1. ordered CsPbI0.5Br2.5 [I4/mmm]: r2SCAN meta-GGA electron effective mass 0.21 electron masses
2. 1T-HfS2, nanosheet, 1-layer-thick film: HSE06@PBE ionization energy 6.94 eV
3. In2Ga3AlN6 [Pm], neutral Al-on-Ga antisite (site 3 of 3), 24-atom cell, from the pure elements: r2SCAN meta-GGA (remark: doubtful: it includes the strain energy of another functional's geometry) formation energy -1.78 eV
4. willemite-II Si3N4 [I-43d], neutral Si vacancy, 28-atom cell: HSE06+D3(BJ) calculated widest gap near the Fermi level 3.104 eV, calculated gap between filled and empty levels 1.446 eV, net spin moment of the cell 4 μB, largest spin moment on one atom 0.524 μB; vs experiment: undoped Si3N4 (amorphous): band gap 5.0 eV (approximate value)
5. TiSi2 [Immm], (010) surface, 8.5 Å film: GGA-PBE mean distance to the nearest neighbour 2.610 Å, distance between the film's outermost nuclei 6.903 Å, shortest distance between two atoms 2.566 Å
6. δ-NbNi3: r2SCAN meta-GGA volume 12.0 Å³ per atom; vs experiment: volume 12.44 Å³/atom (diffraction)
7. PdNiGeSi [Pmn2_1]: GGA-PBE formation energy -0.40 eV per atom
8. Fe(110) surface [Fm-3m], 7.2 Å thick film: GGA-PBE (remark: doubtful: it includes the strain energy of another functional's geometry) surface energy 3.17 J/m²; vs experiment: Fe (α (bcc), Im-3m): mean surface energy 2.2 J/m²